| Formula | Space group | Case | observed | Functional | Remark | Result |
|---|---|---|---|---|---|---|
| trigonal Mg₂Ni₂Ta₂O₉(011̄2) surface | P3̄c1, trigonal | - | - | r2SCAN+U | - | surface energy per unit area 1.24 J/m^2 |
| trigonal zirconium tungstate | P3̄m1, trigonal | - | - | r2SCAN+rVV10 | relaxed again to a c axis 7% shorter than its try's | frequency of the softest optical mode at the Brillouin-zone center 35 1/cm |
| cubic PrAu₂In(110) surface | Fm3̄m, cubic | - | - | r²SCAN | - | surface energy per unit area 0.95 J/m^2 |
| orthorhombic Sr₄Zn₃Ge(001) surface | Pmm2, orthorhombic | - | - | the study of adsorption in HSE06+D4 (starting from r2SCAN's structures) | - | E_ads(H) from HSE06+D4 -0.71 eV; E_ads(N) from HSE06+D4 -0.89 eV; hydrogen adsorption energy minus nitrogen adsorption energy using HSE06 with the D4 dispersion correction 0.19 eV |
| Pb8Zr4Ti3SiO24 | I4mm | - | - | r2SCANh | - | volume 13.1 Å³/atom |
| tetragonal TaIr₂Zn(112) surface | I4/mmm, tetragonal | - | - | r²SCAN | - | surface energy per unit area 2.29 J/m^2 |
| triclinic CaHg₃Cd₈S₁₂ | P1, triclinic | - | - | HSEsol | - | net magnetization 0.00 Bohr magnetons per atom |
| SrHgAs2O7 | P-1 | - | - | r²SCAN | - | net magnetization 0.00 Bohr magnetons per atom |
| monoclinic CuAlTeSe | Cc, monoclinic | - | - | DD-r2SCANH with spin-orbit coupling | - | calculated energy band gap 2.30 eV |
| LiScSb | P4/nmm | - | - | r2SCAN+rVV10 | - | modulus of rigidity 16 GPa; Young's modulus E 42 GPa |
| NiBi2 | C2/m | - | - | r2SCAN+rVV10 | - | net magnetization 0.00 Bohr magnetons per atom |
| pseudobrookite-type cobalt dititanate | - | - | - | r2SCAN+U | - | net magnetization 0.00 Bohr magnetons per atom |
| rhombohedral InSbSi₂Te₆ | R3, rhombohedral | temperature: 300, doping: 20 | - | r2SCAN with spin-orbit coupling | - | conductivity effective mass at an electron concentration of 10²⁰ cm⁻³ and 300 K 0.41 m₀; power factor S²σ at optimal electron doping at 300 K for a relaxation time of 10 fs 13.5 μW/(cm K²); doping-optimised n-type power factor along the most favourable axis at 300 K for a 10 fs scattering time 19.5 μW/(cm K²); conductivity effective mass at a hole concentration of 10²⁰ cm⁻³ and 300 K 0.95 m₀; p-type PF_max (300 K, τ = 10 fs) 21.2 μW/(cm K²); (S²σ)_max for hole doping along the highest-PF axis (CRTA, τ = 10 fs, T = 300 K) 24.6 μW/(cm K²) |
| tetragonal MgAl₂GeN₄ | I4̄2m, tetragonal | - | - | G0W0 with the Wannier-Mott model (from r2SCAN) | with the binding by the Wannier-Mott model | calculated E_g^opt (G0W0+BSE) 5.25 eV; lowest direct exciton energy (G0W0+BSE) 5.25 eV |
| monoclinic Ta₈N₁₁F | Pm, monoclinic | NM calculation | - | r²SCAN | - | calculated energy band gap 0.00 eV |
| monoclinic BeSiAsP | Cc, monoclinic | - | - | r²SCAN | - | ΔE_f -0.37 eV/atom |
| tetragonal FeCrTeO₆(110) surface | P4₂nm, tetragonal | - | - | the study of adsorption in HSE06 (starting from r2SCAN's structures) | - | energy of adsorption of OH from the Heyd–Scuseria–Ernzerhof (HSE06) functional 0.43 eV |
| Cr2GeC MAX phase | P63/mmc | (10-12) surface | - | r²SCAN | - | surface energy per unit area 1.65 J/m^2 |
| orthorhombic Cu₂PSe₃ | Pnnm, orthorhombic | - | - | r2SCAN+rVV10 | - | Wulff-shape surface energy Σγ_hkl A_hkl/ΣA_hkl 0.29 J/m^2; Wulff area ratio A_{hkl}/A_total for the dominant form 69 %; degree of flatness of the equilibrium particle shape 1.37; elongation of the crystal's equilibrium form 1.92; sphericity Ψ of the equilibrium particle shape 0.81; ΔE_f (5 nm particle) -0.112 eV/atom |
| Sr-åkermanite (Sr2MgSi2O7) | P-421m | - | optical gap = 7.29 eV (powder, 10 K, host exciton peak in synchrotron VUV excitation spectrum) | DD-r2SCANH with spin-orbit coupling | - | calculated energy band gap 8.48 eV |
| tetragonal Pd₂Bi | I4/mmm, tetragonal | - | - | r²SCAN | - | B_0 123 GPa |
| orthorhombic NiVTe₂ | Pmna, orthorhombic | - | - | r²SCAN | - | ΔE_f -0.41 eV/atom |
| tetragonal Ba₃Sc₂O₆ | I4/mmm, tetragonal | - | - | HSE06 | - | calculated direct band gap 3.41 eV; calculated energy gap including spin-orbit interaction 3.41 eV |
| tetragonal Co₄Ir(101) surface | I4/m, tetragonal | - | - | r²SCAN | - | surface energy per unit area 2.45 J/m^2 |